{"formula": "HfSi2O6", "sg": "C2", "xc": "DFT-PBE", "m_e* [m₀]": 0.55}
{"formula": "BP", "sg": "P6_3/mmc", "xc": "DFT (LDA)", "E_f [eV/atom]": 0.01, "expt.": "BP (cubic, F-43m): formation enthalpy -115.5 kJ/mol (298 K)"}
{"formula": "NbW2C2N", "sg": "P3m1", "xc": "WC", "density of states N(E) averaged over approximately E_F ± 0.2 eV [states/eV per atom]": 0.210}
{"formula": "zinc-blende InAs", "sg": "F-43m", "case": "-0.75% uniaxial strain along [111]", "xc": "DFT-PBEsol", "energy relative to the unstrained structure [meV per atom]": 0.372, "uniaxial tensile stress (negative in compression) [GPa]": -0.604}
{"formula": "KBiZr2O6", "sg": "Pmm2", "case": "+1.2% uniaxial strain along [010]", "xc": "GLLB-SC", "calculated bandgap [eV]": 5.88}
{"formula": "ZrTa2C3", "sg": "P2_1/m", "case": "-1% uniaxial strain along [001]", "xc": "SevenNet-0 (machine-learned potential)", "volume [A^3/atom]": 11.8}
{"formula": "Sn2LaTaO6", "sg": "R-3", "xc": "DFT-PBE", "hole conductivity effective mass (directional harmonic mean) [m₀]": 0.711}
{"formula": "ordered Cd0.5Hg0.5S", "sg": "P-4m2", "xc": "MACE-MPA-0 (machine-learned potential)", "E_f [eV/atom]": -0.39}
{"formula": "La2TiFeO6", "sg": "R-3", "case": "+1% biaxial strain in the (0001) plane", "xc": "DFT-PBEsol", "strain perpendicular to the (0001) plane [%]": -1.009}
{"formula": "TiSSe", "case": "two-dimensional (2D) nanosheet", "xc": "DFT-PBEsol", "remark": "doubtful", "ionization potential [eV]": 6.21}
{"formula": "PbTaGe2", "sg": "Pmm2", "xc": "RPBE", "E_f [eV/atom]": 0.64}
{"formula": "ZrNi4Zn", "sg": "F-43m", "case": "+1.6% biaxial strain in the (110) plane, other dimensions held", "xc": "PET-OMat-S (machine-learned potential)", "energy relative to the unstrained structure [meV per atom]": 7.509, "mean in-plane stress (negative in compression) [GPa]": 5.622}
{"formula": "cotunnite (PbCl2)", "xc": "GLLB-SC", "hole conductivity effective mass (directional harmonic mean) [m₀]": 1.733}
{"formula": "AgCuAl3", "sg": "Cm", "case": "+2.4% uniaxial strain along [100], other dimensions held", "xc": "DFT (LDA)", "density of states N(E) averaged over approximately E_F ± 0.2 eV [states/eV per atom]": 0.323, "energy relative to the unstrained structure [meV per atom]": 4.446, "uniaxial tensile stress (negative in compression) [GPa]": 3.728}
{"formula": "ordered Ga0.5Al0.5Sb", "sg": "P3m1", "case": "+1.5% uniaxial strain along [1-100]", "xc": "HSE06@PBE", "calculated bandgap [eV]": 0.68}
{"formula": "Y2CdP2Br2", "sg": "R3m", "xc": "HSE06@PBE", "calculated minimum direct band gap [eV]": 1.212}
{"formula": "Ge2Si", "sg": "Fm-3m", "xc": "PET-OMat-S (machine-learned potential)", "E_f [eV/atom]": 0.37}
{"formula": "BaFeO3", "sg": "P63/mmc", "xc": "DFT-PBEsol", "a [Å]": 5.640, "cell length c [Å]": 4.751, "density ρ [g/cm^3]": 6.120, "mean nearest-neighbour distance [Å]": 2.068, "shortest Ba nearest-neighbour distance [Å]": 2.825, "longest Ba bond length in the first coordination shell [Å]": 2.981, "expt.": "BaFeO3 (perovskite type): density 6.303 g/cm³ (X-ray cell volume)"}
{"formula": "HfVO4", "sg": "P-4m2", "xc": "DFT (LDA)", "magnetic moment [μB/atom]": 0.17}
{"formula": "wurtzite HgS", "case": "-2.4% uniaxial strain along [11-20]", "xc": "BLYP", "lowest zone-center optical phonon frequency (negative if imaginary) [cm-1]": 24.54}
{"formula": "ordered W0.5Mo0.5S2", "sg": "C2/m", "case": "at 6 GPa", "xc": "r²SCAN+rVV10", "hole conductivity effective mass (directional harmonic mean) [m₀]": 0.509}
{"formula": "TaHfN", "sg": "P4/nmm", "xc": "PET-OMAD-S (machine-learned potential)", "volume [A^3/atom]": 14.1}
{"formula": "K4ZnP2", "sg": "R-3m", "case": "-0.5% biaxial strain in the (0001) plane", "xc": "DFT-PBE", "strain perpendicular to the (0001) plane [%]": 0.178}
{"formula": "Na3AsSe4", "sg": "P-42_1c", "case": "+2.25% biaxial strain in the (001) plane", "xc": "PBE+D3(BJ)", "m_e* [m₀]": 0.47}
{"formula": "zinc-blende GaSb", "case": "+2% biaxial strain in the (001) plane", "xc": "DFT-PBE", "lowest zone-center optical phonon frequency (negative if imaginary) [cm-1]": 207.7}
{"formula": "rock-salt ScN", "xc": "optB86b-vdW", "volume [A^3/atom]": 11.3, "expt.": "volume 11.46 Å³/atom (diffraction)"}
{"formula": "phenacite-type Ge3N4", "xc": "DFT-PBE", "E_f [eV/atom]": -0.03, "expt.": "Ge3N4 (phase not stated): formation enthalpy -61.9 kJ/mol, or -0.0917 eV/atom (298 K)"}
{"formula": "NiTa2P3F3", "sg": "Cm", "xc": "PBE+D3(BJ)", "volume [A^3/atom]": 16.0}
{"formula": "alpha-Ga2O3", "case": "+1.5% uniaxial strain along [1-100], other dimensions held", "xc": "DFT (LDA)", "energy relative to the unstrained structure [meV per atom]": 2.622, "uniaxial tensile stress (negative in compression) [GPa]": 5.746}
{"formula": "γ''-NbNi3", "sg": "I4/mmm", "xc": "DFT (r2SCAN)", "volume [A^3/atom]": 12.1, "expt.": "volume 12.14 Å³/atom (diffraction)"}
{"formula": "Sc2CuS3Se", "sg": "P-6m2", "case": "-0.75% uniaxial strain along [11-20]", "xc": "PBE+D3(BJ)", "a [Å]": 3.751, "cell length c [Å]": 12.04, "density ρ [g/cm^3]": 3.740, "mean nearest-neighbour distance [Å]": 2.428, "shortest S nearest-neighbour distance [Å]": 2.159, "longest S bond length in the first coordination shell [Å]": 2.470}
{"formula": "gamma-Cu3Sn", "sg": "Fm-3m", "case": "at 3 GPa", "xc": "DFT (LDA)", "remark": "doubtful", "density of states N(E) averaged over approximately E_F ± 0.2 eV [states/eV per atom]": 0.208}